{"compound": "MoWTaN₃", "space_group": "R3, No. 146", "method": "PET-MAD-S 1.6 (machine-learned potential)", "elastic tensor component C44 [GPa]": 123.6, "Poisson's ratio (Voigt–Reuss–Hill average)": 0.286, "polycrystalline P-wave velocity [km s⁻¹]": 5.936, "transverse elastic wave velocity in the polycrystal [km s⁻¹]": 3.251, "Debye temperature derived from elastic moduli [K]": 495.5}
{"compound": "AlBNAs", "space_group": "R3m, No. 160", "method": "PET-MAD-S 1.6 (machine-learned potential)", "elastic tensor component C44 [GPa]": 79.98}
{"compound": "NbAs (niobium monoarsenide)", "space_group": "I4₁md, No. 109", "system": "cell parameters taken from NbP", "method": "DFT (r2SCAN)", "elastic tensor component C44 [GPa]": 98.25, "Poisson's ratio (Voigt–Reuss–Hill average)": 0.311, "polycrystalline P-wave velocity [km s⁻¹]": 6.807, "transverse elastic wave velocity in the polycrystal [km s⁻¹]": 3.565, "Debye temperature derived from elastic moduli [K]": 471.7, "experimental value": "unstrained NbAs (Weyl semimetal phase, I41md): Debye temperature 450 K (single crystal, calorimetric, thermal relaxation calorimetry)"}
{"compound": "VTiCN", "space_group": "P3m1, No. 156", "method": "PET-OMat-S (machine-learned potential)", "elastic tensor component C44 [GPa]": 115.2, "Poisson's ratio (Voigt–Reuss–Hill average)": 0.250, "polycrystalline P-wave velocity [km s⁻¹]": 9.535, "transverse elastic wave velocity in the polycrystal [km s⁻¹]": 5.508, "Debye temperature derived from elastic moduli [K]": 858.6}
{"compound": "In₃P₂As", "space_group": "P3m1, No. 156", "method": "PET-OMat-S (machine-learned potential)", "elastic tensor component C44 [GPa]": 25.65}
{"compound": "Co₈MoNb₂Ta", "space_group": "P3m1, No. 156", "method": "SevenNet-0 (machine-learned potential)", "elastic tensor component C44 [GPa]": 38.33}
{"compound": "α-dibismuth triselenide", "method": "GFN1-xTB (tight binding)", "elastic tensor component C44 [GPa]": 16.02, "Poisson's ratio (Voigt–Reuss–Hill average)": 0.331}
{"compound": "MgGeN₂ (magnesium germanium nitride)", "space_group": "P3m1, No. 156", "method": "DFT (PBE)", "elastic tensor component C44 [GPa]": 54.83, "Poisson's ratio (Voigt–Reuss–Hill average)": 0.268, "polycrystalline P-wave velocity [km s⁻¹]": 7.234, "transverse elastic wave velocity in the polycrystal [km s⁻¹]": 4.070, "Debye temperature derived from elastic moduli [K]": 583.6}